[DFT-HSE06] cubic indium nitride, strained +6.75% in shear between [110] and [001]: calculated smallest direct gap = 0.357 eV, energy relative to the unstrained cell = 21.16 meV/atom, shear stress = 6.364 GPa [experiment: unstrained InN (zincblende, F-43m): band gap 0.61 eV (direct)]
[DFT (LDA)] C8H8I4 (P21/c): calculated smallest direct gap = 2.426 eV
[DFT-HSE06] cubic SrGeBr6 (No. 225): calculated smallest direct gap = 1.346 eV
[HSE06+D3] triclinic C10H10O4Te2 (No. 2), pressurized to 0.5 GPa: calculated smallest direct gap = 3.650 eV, hole mass (harmonic mean over directions) = 1.139 m_e
[BLYP] monoclinic ordered Zn0.5Cd0.5Se2 (No. 14): calculated smallest direct gap = 0.687 eV
[mBJ] wolframite indium tantalate (No. 13): calculated smallest direct gap = 5.388 eV
[DFT-r2SCAN] Rb2Ag2HfSe4 (C222), on the lattice of Rb2Ag2HfS4: calculated smallest direct gap = 2.504 eV
[DFT-HSE06] monoclinic Cd5S2SeTe2 (No. 8): calculated smallest direct gap = 1.331 eV
[DFT-HSE06] tetragonal PbNa2F2I4 (No. 139): calculated smallest direct gap = 1.089 eV, hole mass (harmonic mean over directions) = 0.796 m_e
[DFT-HSE06] rhombohedral Al4ZnSb4S (No. 160), using the ZnAl4As4S cell parameters: calculated smallest direct gap = 0.815 eV, hole mass (harmonic mean over directions) = 0.274 m_e
[SOGGA11-X] cubic SrTiO3 (Pm-3m), +4.5% shear strain between [001] and [110]: calculated smallest direct gap = 5.638 eV, median energy of the optical transitions = 10.71 eV [experiment: unstrained SrTiO3 (cubic perovskite, Pm-3m): smallest direct gap 3.77 eV (single crystal, 300 K, spectroscopic ellipsometry)]
[DFT (LDA)] triclinic C16H11N3 (No. 2), pressurized to 4 GPa: calculated smallest direct gap = 1.523 eV
[mBEEF] BaSc2Te4O12 (P-1), -3.6% uniaxial strain along [100]: calculated smallest direct gap = 4.076 eV
[TASK] triclinic C12H4P2Se2 (No. 2), pressurized to 4 GPa: calculated smallest direct gap = 0.628 eV
[GAM] orthorhombic In2NaCl3 (No. 71): calculated smallest direct gap = 2.152 eV
[DFT-HSE06] cubic barium disilicide (No. 212), +2.4% equibiaxial strain in (001): calculated smallest direct gap = 0.358 eV, energy relative to the unstrained cell = 8.908 meV/atom, mean in-plane stress, positive in tension = 2.334 GPa [experiment: BaSi2 (Pnma): smallest direct gap 1.39 eV (film, 500 nm, 295 K, direct absorption edge from photocurrent spectrum)]